DFT results

Compound	Space group	System	Theory	Remark	Result	experiment
YLu3Fe4O12	Pm	-	PBE+U	-	cell parameter a 5.247 Å; b lattice parameter 7.660 Å; cell parameter along the c axis 5.580 Å; lattice angle β of the conventional cell 90.00 deg	-
molybdenum tantalum sulfide MoTaS4	#187	fixed MoReS4 cell	LDA	-	density of states N(E) averaged over approximately EF ± 0.2 eV 0.395 states/eV per atom	-
cadmium tin oxide CdSnO2	#99	fixed MgSnO2 cell	PBE+D3(BJ)	-	calculated Eg 0.51 eV	-
intermetallic Sc2Al	#194	-	PET-MAD-S 1.6 (machine-learned potential)	-	E_f -0.38 eV atom⁻¹	-
Sb2S2Te	#139	at 8 gigapascals	PBE+D3(BJ)	doubtful	density of states N(E) averaged over approximately EF ± 0.2 eV 0.104 states/eV per atom	-
tungstenite (tungsten(IV) sulfide)	#194	ε_[11-20] = -2.25%, uniaxial	r²SCAN+D3(BJ)	without LO-TO splitting	highest-frequency Γ mode without LO–TO splitting 449 cm-1	WS2 (P63/mmc): highest zone-centre phonon 438 cm⁻¹ (at 300 K, by infrared reflectance, on a pressed pellet)
WGeSi	#63	ε_[100] = +1.6%, uniaxial	SCAN	doubtful	density of states N(E) averaged over approximately EF ± 0.2 eV 0.089 states/eV per atom	-
thorium osmium boride ThOs2B2	#70	+1.5% equibiaxial strain in (010)	SevenNet-l3i5 (machine-learned potential)	without LO-TO splitting	highest-frequency Γ mode without LO–TO splitting 780 cm-1	-
Al3AsSb2	#44	-	LDA	-	calculated minimum direct band gap 1.046 eV	-
fluorite-type strontium dichloride	#225	-	PBE	-	Hill shear modulus 13.23 GPa; E_Hill 35.09 GPa; second-order elastic constant C11 66.87 GPa; second-order elastic constant C12 17.11 GPa; second-order elastic constant C44 8.42 GPa	shear modulus 14.34 GPa (fluorite, 300 K, Hill average of single-crystal constants, pulse ultrasonic elastic constants), C11 70.2 GPa (195 K, ultrasonic pulse echo), C12 16.4 GPa (195 K, ultrasonic pulse echo), C44 9.72 GPa
platinum vanadium silicide PtVSi	#216	-	PBE	-	density of states N(E) averaged over approximately EF ± 0.2 eV 0.831 states/eV per atom; average electron speed at the Fermi level 3.629 10⁵ m/s; spin polarization near EF 56.91 %; largest single-site spin moment (m_max) 1.504 μ_B	-
tin(IV) oxide (SnO2)	#194	-	PW91	-	calculated Eg 0.69 eV	SnO2 (phase not stated): band gap 3.5 eV (approximate value, undoped n-type)
intermetallic MgAg3	#221	fixed MgPd3 cell	PBEsol	-	density of states N(E) averaged over approximately EF ± 0.2 eV 0.266 states/eV per atom; average electron speed at the Fermi level 12.47 10⁵ m/s; Hill shear modulus 52.48 GPa; E_Hill 143.5 GPa; second-order elastic constant C11 213.8 GPa; second-order elastic constant C12 164.0 GPa	-
calcium lead titanium oxide CaPbTi2O6	#25	fixed SrPbTi2O6 cell	PBE	-	min. optical phonon freq. at Γ (imag. as negative) 79.01 cm-1; direction-averaged optical dielectric constant 5.252; polarization-averaged long-wavelength refractive index 2.292	-
intermetallic IrRh	#123	-	PBE	-	min. optical phonon freq. at Γ (imag. as negative) 163.0 cm-1	-
Co2Ni2Cu	R-3m	-3% biaxial strain in the (0001) plane	PBEsol	-	lattice strain perpendicular to the (0001) planes 1.736 %	-
CdTeMoO6	-	ultrathin sheet, under an in-plane biaxial strain of +1%	LDA	-	ionisation energy 8.16 eV	-
carbon dioxide (CO2)	#152	at 5 gigapascals	PBEsol0	-	calculated Eg 9.07 eV	-
Ti2HfGeO8	#8	-	HSEsol	-	calculated minimum direct band gap 4.060 eV	-
MgHgSeTe	P3m1	-	PBEsol	-	E_f -0.55 eV atom⁻¹	-
LuYbAl2O6	P-3m1	-	PBEsol	-	density ρ 7.423 g/cc; average nearest-neighbour interatomic distance 1.922 Å; cell parameter a 3.362 Å; cell parameter along the c axis 11.38 Å; Lu-site bond length averaged over the 6 nearest neighbours 2.189 Å	-
GdCoNi8Si2	I41/amd	-	PBE+U	-	largest single-site spin moment (m_max) 6.910 μ_B	-
bismuth manganese trioxide (BiMnO3)	#99	-	rev-vdW-DF2	-	density ρ 8.170 g/cc; average nearest-neighbour interatomic distance 2.016 Å; cell parameter a 3.689 Å; cell parameter along the c axis 4.659 Å; Mn-site bond length averaged over the 5 nearest neighbours 1.922 Å	BiMnO3 (perovskite): density 8.43 g/cm³ (from unit-cell volume)
simple cubic elemental tin	-	-	PBEsol	-	V/N 27.7 Å^3/atom	Sn (I41/amd): volume 27.06 Å³/atom (298 K, diffraction)
BaSrZrNbO6	P4mm	-	SevenNet-0 (machine-learned potential)	without LO-TO splitting	highest-frequency Γ mode without LO–TO splitting 641 cm-1	-
cobalt metal (Co)	#225	Fmmm symmetry prior to relaxation	LDA	-	magnetic moment per atom 1.57 μB per atom	saturation moment per atom 1.7 μB (close-packed cubic)
intermetallic NiFe	#221	-	PBE	without LO-TO splitting	highest-frequency Γ mode without LO–TO splitting 200 cm-1	-
CuPt-ordered In0.5Ga0.5Sb	#160	+1.5% equibiaxial strain in (0001)	r2SCAN	-	min. optical phonon freq. at Γ (imag. as negative) 40.65 cm-1	-
intermetallic RhPtTi2	#123	-	PBEsol	-	V/N 14.9 Å^3/atom	-
CuSb2GaTe5	#156	+1.2% equibiaxial strain in (0001)	PBE+D3(BJ)	-	cell parameter a 4.179 Å; cell parameter along the c axis 16.10 Å; density ρ 6.923 g/cc; average nearest-neighbour interatomic distance 2.899 Å; min. Te–1NN distance 2.758 Å; distance from Te to its farthest first-shell neighbor 3.133 Å	-
intermetallic Fe4PtNi3	#12	-	EAM (force field)	-	bulk elastic modulus 154 GPa	-
HgCd3S2Se2	P3m1	+2% biaxial strain in the (0001) plane	PBEsol	doubtful: the gap is so narrow that the bands may be inverted	conduction-band effective mass 0.03 mₑ	-